Within r2SCAN meta-GGA, Au-197 Mossbauer data on Ru2AuAl3 (space group Cmmm, no. 65) is found to have a quadrupole splitting ΔEQ of Au of 3.17 mm/s, a Vzz(Au) of 29.8 ×10²¹ V/m² and a quadrupole asymmetry parameter for gold of 0.17.
Within r2SCAN with HSE06 band edges, interstitial Ge in ordered Sn0.5Ge0.5O2 (space group I4_1md, no. 109) (under the most favorable growth conditions for the defect) (remark: further charges may be stable) is found to have a formation energy at the VBM for charge state +2 of -2.44 eV.
An O monovacancy in TiSi2O6 (space group C2/c, no. 15) (Wyck. 8f, x/a = 0.14, y/b = 0.49, z/c = 0.96) was studied in DD-RSH-CAM, where its Ec − ε(+/0) equals 1.12 eV.
Within r2SCAN+rVV10 shifted to the HSE06 gap, HgNbBr6 (space group C2/m) is found to have a 589 nm refractive index of 4.08.
Within r2SCAN meta-GGA, VPdAu (space group I4mm) is found to have a Vzz(Au) of 2.67 ×10²¹ V/m², a quadrupole asymmetry parameter for gold of 0.13, a magnitude of e²qQ/h at the Au site of 35.3 MHz and an Au NQR frequency ν_NQR (highest line) of 17.7 MHz.
A W monovacancy in Ba3SrZn2W2O12 (space group R3m, no. 160) (3a site at x = 0, y = 0, z = 0.87, growth conditions giving the lowest defect formation energy) was studied in r2SCAN with HSE06 band edges, where its formation energy at the VBM for charge state +3 equals 1.37 eV, its formation energy at the VBM for charge state +2 equals 2.94 eV, its formation energy at the VBM for charge state +1 equals 4.98 eV, its formation energy at the VBM for charge state -1 equals 8.77 eV, its formation energy at the VBM for charge state -2 equals 10.89 eV and its formation energy at the VBM for charge state -3 equals 13.50 eV.
Within r2SCAN+rVV10, Cs6TlTe4 (space group P6_3mc, no. 186) is found to have a ΔEf of -1.1 eV per atom.
N on O's site in Hf3TiO8 (space group I-42m) (site 8i at 0.22 0.22 0.41, in the growth that favours it most) was studied in r2SCAN with HSE06 band edges (remark: further charges may be stable), where its formation energy at the VBM for charge state 0 equals 3.04 eV and its formation energy at the VBM for charge state -1 equals 4.54 eV.
hafnium silicon telluride (space group P4/nmm, no. 129) was studied in HSE06 + spin-orbit coupling, where its intrinsic S at 300 K equals -1 μV/K.
PbCu2O2 (space group C2/c, no. 15) (r2SCAN-optimized structure) was studied in G0W0@HSE06, where its theoretical VBM–CBM gap equals 1.9 eV. When it is measured, the band gap is 1.7 eV (powder, optical measurement).
Within r2SCAN meta-GGA, La4PtAg3 (space group Pmm2) is found to have a Vzz(Pt) of -17.3 ×10²¹ V/m² and a quadrupole asymmetry parameter for platinum of 0.08.
Within r2SCAN + spin-orbit coupling, Nb2Co2Pd (space group P4/mbm, no. 127) is found to have an orbital moment of Co for c-axis magnetisation of 0.030 Bohr magnetons.
Within HSE06 + spin-orbit coupling, mobile electrons in Ca4(CN2)N2 (space group Pnma, no. 62) is found to have a thermopower S with 1e+21 carriers/cm³ at 300 K of -14 μV/K.
RuPtAg (space group P4/nmm, no. 129) was studied in r2SCAN meta-GGA, where its magnitude of e²qQ/h at the Ru site equals 7.01 MHz, its Ru NQR frequency ν_NQR (highest line) equals 2.10 MHz, its Vzz(Pt) equals 10.1 ×10²¹ V/m² and its quadrupole asymmetry parameter for platinum equals 0.00.
Within r2SCAN with HSE06 band edges, a W substitutional on Nb in scheelite yttrium niobate is found to have an E_ZPL (hole capture, initial charge 0) of 4.19 eV.
stannite Cu2HgGeS4 was studied in r2SCAN meta-GGA, where its Vzz(Hg) equals 11.3 ×10²¹ V/m² and its quadrupole asymmetry parameter for mercury equals 0.00.